According to r2SCAN, Mn₂Li₆ON₂S [Pc, no. 7] has a B0 of 67 GPa.

At the r2SCAN level, CoCrThYSi₄ [Pmmn, no. 59] shows a B0 of 120 GPa.

According to r²SCAN+rVV10, Al₄SbAs₃ [P4̄3m, no. 215] has a B0 of 71 GPa.

At the r²SCAN+rVV10 level, AgBr (silver monobromide) [P6₃/mmc, no. 194] shows a B0 of 51 GPa. Measurements on AgBr (Fm-3m) find a bulk modulus of 40.8 GPa (single crystal, 298 K, from single-crystal elastic constants).

According to r²SCAN+D4, MoWS₈ [P1, no. 1] has a B0 of 26 GPa.

At the r2SCAN level, IrTi₄N₃ [P6₃/mmc, no. 194] shows a B0 of 268 GPa.

According to r2SCAN, Sn₁₃Co₄Na₃ [Pm3̄n, no. 223] has a B0 of 67 GPa.

According to r2SCAN, Ni₄CoSc [F4̄3m, no. 216] has a B0 of 173 GPa.

At the r²SCAN+U level, Ga₂Fe₄O₉ [C2/m, no. 12] shows a B0 of 169 GPa.

At the r2SCAN level, BiPO₄ (bismuth orthophosphate) [Cmcm, no. 63] shows a B0 of 63 GPa. As measured, BiPO4 (monazite-type monoclinic (phase II), P21/c) has a bulk modulus of 101 GPa (300 K, high-pressure powder XRD).

At the r2SCAN level, Sc3Co2Pd4Sn3 [I4/mmm] shows a B0 of 133 GPa.

At the r²SCAN+U+rVV10 level, Cu3Si4O10(OH)2·H2O [P1] shows a B0 of 76 GPa.